Calculated properties

GGA-PBEsol gives kesterite CdCu2GeS4 a conduction-band effective mass of 0.08 m0.
GGA-PBEsol gives BLuPtRh2 (No. 123) (remark: without LO-TO splitting) a highest Γ-point phonon frequency of 607 1/cm.
SevenNet-l3i5 (machine-learned potential) gives CaCo2GeSi (No. 107) a bulk elastic modulus of 100 GPa.
rVV10 gives In3Te4 (No. 166) (-0.75% uniaxial deformation along [1-100]) a lowest optical phonon frequency at Γ (imaginary shown as negative) of 13.28 1/cm.
MACE-MPA-0 (machine-learned potential) predicts that BaCo2GeP (I4mm) has a bulk elastic modulus of 80 GPa.
r2SCAN+D3(BJ)-ATM predicts that Cl6KMgSb (No. 149) (remark: doubtful) has an orientationally averaged effective hole mass (harmonic average) of 5.515 m0.
CHGNet 0.3.0 (machine-learned potential) predicts that VS (Pnma) (+1% biaxial strain in the (001) plane, other dimensions held) has an E(ε) − E(0) of 2.768 meV/atom and an average in-plane stress (tensile positive) of 2.865 GPa.
HSE predicts that ordered In0.5Ga0.125Al0.375P (No. 119) has a computed band gap of 2.15 eV.
r2SCAN+rVV10 gives Sc2HfN3 (Immm) a V/N of 11.4 Å³/atom.
GGA-PBEsol predicts that PdSi3Ti4 (No. 123) has a bulk elastic modulus of 161 GPa.
GGA-PBEsol gives MoPt (No. 51) ((010) biaxial strain, ε = -2.4%) a lowest optical phonon frequency at Γ (imaginary shown as negative) of 97.12 1/cm.
GGA-PBEsol predicts that BeTe (No. 136) (uniaxial strain ∥ [110]: +2%, transverse dimensions constant) has a lowest optical phonon frequency at Γ (imaginary shown as negative) of 27.44 1/cm, a mean electronic dielectric constant ε_∞ of 7.103 and a n_avg (long-wavelength limit, mean over directions) of 2.665. In the lab, unstrained BeTe (F-43m) shows an electronic permittivity of 6.9 and a refractive index of 2.65 (at 589 nm).